LAK predicts that Ni2ScSi2 in I4/mmm, #139 has an average DOS within approximately ±0.2 eV of the Fermi level of 0.685 states/eV per atom.
LDA (VWN) gives PW in P-6m2, #187 an average DOS within approximately ±0.2 eV of the Fermi level of 0.379 states/eV per atom and an average electron speed at the Fermi level of 6.848 10⁵ m/s.
PBEsol gives Nb2Si in P-3m1, #164 an average DOS within approximately ±0.2 eV of the Fermi level of 0.524 states/eV per atom, an average electron speed at the Fermi level of 5.721 10⁵ m/s, a Voigt–Reuss–Hill shear modulus of 43.25 GPa, an aggregate Young's modulus Y (VRH) of 119.1 GPa, a C11 of 214.7 GPa and a C12 of 110.6 GPa.
Experiment gives unstrained Li (Im-3m) a plasma energy of 6.4 eV (Drude fit to optical data). r2SCAN gives Li in Im-3m, #229 (-2.25% (111) biaxial strain, out-of-plane dimension fixed) an average DOS within approximately ±0.2 eV of the Fermi level of 0.434 states/eV per atom, an average electron speed at the Fermi level of 9.254 10⁵ m/s, an isotropically averaged Drude plasma energy of 7.066 eV, an in-plane Drude plasma frequency of 7.098 eV, a c-axis Drude plasma frequency of 7.004 eV and an orientationally averaged ρλ figure of merit of 9.369 10⁻¹⁶ Ω m².
r²SCAN+SOC gives C2GeW in P3m1, #156 (in the unit cell of WSiC2) an average DOS within approximately ±0.2 eV of the Fermi level of 0.215 states/eV per atom and an average electron speed at the Fermi level of 5.672 10⁵ m/s.
RPBE predicts that AgIrW2 in Pmm2, #25 has an average DOS within approximately ±0.2 eV of the Fermi level of 0.652 states/eV per atom and an average electron speed at the Fermi level of 3.941 10⁵ m/s.
r2SCAN predicts that Cu in Fm-3m, #225 has an average DOS within approximately ±0.2 eV of the Fermi level of 0.284 states/eV per atom and an average electron speed at the Fermi level of 11.51 10⁵ m/s.
optB88-vdW gives AuGaLi2 in F-43m, #216 an average DOS within approximately ±0.2 eV of the Fermi level of 0.305 states/eV per atom and an average electron speed at the Fermi level of 10.11 10⁵ m/s.
LDA gives CuZn in Pmma, #51 (in the unit cell of AlCu) an average DOS within approximately ±0.2 eV of the Fermi level of 0.288 states/eV per atom.
PBE predicts that AgCuTi2 in P4/mmm, #123 has an average DOS within approximately ±0.2 eV of the Fermi level of 1.351 states/eV per atom.
optB86b-vdW gives ScLiGe in P63mc an average DOS within approximately ±0.2 eV of the Fermi level of 0.230 states/eV per atom.
LDA predicts that MgCNi3 in Pm-3m (-1% biaxial strain in the (001) plane) has an average DOS within approximately ±0.2 eV of the Fermi level of 0.840 states/eV per atom, an E(ε) − E(0) of 2.890 meV/atom and a mean biaxial stress (tension positive) of -4.421 GPa.